First-principles data

With GGA-PBEsol, we obtain for GeO8SiW2 (I-4) a density of states within about 0.4 eV of the Fermi level of 0.414 states/eV per atom.
Calculations on InNa2Sn (P6_3/mmc) with PBE+D3(BJ) yield a density of states within about 0.2 eV of the Fermi level of 0.488 states/eV per atom, an elastic constant C11 of 15.10 GPa, an elastic constant C12 of 52.20 GPa, an elastic constant C13 of 7.75 GPa, an elastic constant C33 of 43.30 GPa and an elastic constant C44 of 8.99 GPa.
Calculations on O4VZr (P-3m1) with LDA (VWN) yield a density of states within about 0.2 eV of the Fermi level of 0.462 states/eV per atom, a spin polarisation near the Fermi level of 99.95 % and a largest spin moment on one atom of 0.998 μB.
With GGA-PBE, we obtain for GeK2Li2Se4 (Fddd) a static dielectric constant of 14.0.
With PBE+D3(BJ), we obtain for Mo3S4Se4W (P3m1) (-1.2% biaxial strain in the (0001) plane) a computed band gap of 0.47 eV.
Calculations on C2Ge2PbSi3 (Pm) with GFN1-xTB (tight binding) yield a lowest optical phonon at the zone centre (negative if imaginary) of 75.47 cm⁻¹.
With LDA, we obtain for Co3Fe (Cmmm) (+2.4% biaxial strain in the (001) plane, other dimensions held) a magnetic moment of 1.59 μB/atom.
With GGA-PBEsol, we obtain for AlCu2GaO4 (P-3m1) a formation energy of -1.77 eV/atom.
Calculations on Ba2InNbO6 (Fm-3m) with HSEsol yield a computed band gap of 5.16 eV.
Calculations on AgCl2Na (R-3m) with PET-MAD-S 1.6 (machine-learned potential) yield a lowest optical phonon at the zone centre (negative if imaginary) of 78.47 cm⁻¹.
With GGA-PBEsol, we obtain for Ga3AlP3Sb (P3m1) (on the lattice of Ga3AlAs3Sb) an elastic constant C44 of 31.92 GPa, a Poisson's ratio (Hill average) of 0.195, a longitudinal speed of sound in a polycrystal of 4.934 km/s, a transverse speed of sound in a polycrystal of 3.039 km/s and an elastic Debye temperature of 344.6 K.
Calculations on Ag2NiSn (Pmm2) with GGA-PBEsol yield a lattice constant a of 4.542 Å, a lattice constant b of 5.906 Å, a lattice constant c of 4.822 Å, a density of 10.10 g/cm³, a mean distance to the nearest neighbour of 2.760 Å and a shortest distance from Ni to its first shell of neighbours of 2.754 Å.
With PET-OMAD-S (machine-learned potential), we obtain for PbTiO3 (Amm2) a volume of 12.4 Å³/atom. Experimentally, PbTiO3 (P4mm) has a volume of 12.63 Å³/atom (diffraction).
With GGA-PBEsol, we obtain for CuNiSc2V2 (P4/mmm) a density of states within about 0.2 eV of the Fermi level of 0.918 states/eV per atom.
Calculations on Ba2CaO9Ti3 (Cmmm) with GGA-PBEsol yield a lattice constant a of 5.566 Å, a lattice constant b of 16.63 Å, a lattice constant c of 3.927 Å, a density of 5.502 g/cm³, a mean distance to the nearest neighbour of 2.114 Å and a shortest distance from Ti to its first shell of neighbours of 1.941 Å.
Calculations on Al2B6Ru (R-3m) (R-3m order with 58% unlike pairs) with PET-OMAD-S (machine-learned potential) yield a volume of 8.4 Å³/atom.
Calculations on AgCrHfS4 (P2/m) (+0.8% uniaxial strain along [100]) with PET-OMat-S (machine-learned potential) yield an energy relative to the unstrained cell of 0.381 meV/atom and a uniaxial stress, positive in tension of 0.747 GPa.
Calculations on Li2MoO6Zr (R3) with PET-OMat-S (machine-learned potential) (remark: without LO-TO splitting) yield a highest zone-center phonon of 819 cm-1.
With GGA-PBEsol, we obtain for SnSi7C8 (Cm) (+1% biaxial strain in the (001) plane) a lattice constant a of 13.83 Å, a lattice constant b of 3.168 Å, a lattice constant c of 10.44 Å, a density of 3.833 g/cm³, a mean distance to the nearest neighbour of 1.900 Å and a shortest distance from Sn to its first shell of neighbours of 2.094 Å.
Calculations on Ni7Pd2Sn3 (P3m1) with GGA-PBEsol yield a density of 10.19 g/cm³, a mean distance to the nearest neighbour of 2.510 Å, a lattice constant a of 4.215 Å, a lattice constant c of 10.38 Å and a mean distance from the Ni site to its first shell of neighbours of 2.661 Å.
Calculations on HfO5W (Pmm2) (+2% biaxial strain in the (001) plane) with r²SCAN yield a lattice constant a of 3.924 Å, a lattice constant b of 13.47 Å, a lattice constant c of 3.859 Å, a density of 7.201 g/cm³, a mean distance to the nearest neighbour of 1.902 Å and a shortest distance from O to its first shell of neighbours of 1.780 Å.
With GGA-PBE, we obtain for LiPrTl2 (R-3m) a magnetic moment of 0.00 μB/atom.
Calculations on IPZn2 (R3m) with revPBE yield an electron effective mass of 0.18 m_e.
With GGA-PBEsol, we obtain for cubic Laves phase Al2La (Fd-3m) (at 6 GPa) (remark: without LO-TO splitting) a highest zone-center phonon of 372 cm-1.
With PBE+U, we obtain for B4EuPt6 (P-3m1) a magnetic moment of 0.63 μB/atom.
With r²SCAN, we obtain for Si3GeN4SeO (P1) (P1 order with 42% unlike pairs) (remark: doubtful: it includes the strain energy of another functional's geometry) an energy relative to the P1 order with 46% unlike pairs of 34.33 meV/atom.
With HSE06@PBE, we obtain for Al4As3P (Cm) (Cm order with 46% unlike pairs) a computed band gap of 2.03 eV.
Calculations on CdGeO6SiZn (R3) with GGA-PBE yield a computed smallest direct gap of 2.537 eV.
Calculations on ZrPtS4 (P2/m) (-1.2% uniaxial strain along [010]) with MACE-MPA-0+D3(BJ) (machine-learned potential) yield an energy relative to the unstrained cell of 1.273 meV/atom and a uniaxial stress, positive in tension of -1.665 GPa.
Calculations on N3Ti2Zr (C2/c) with r²SCAN yield a volume of 10.5 Å³/atom.
With GGA-PBE, we obtain for Au2AgSn (P-6m2) a density of 12.84 g/cm³, a mean distance to the nearest neighbour of 2.939 Å, a lattice constant a of 3.120 Å, a lattice constant c of 9.523 Å and a mean distance from the Sn site to its 12 nearest neighbours of 3.100 Å.
With PET-OMat-S (machine-learned potential), we obtain for AsNbPV (Imm2) a volume of 15.8 Å³/atom.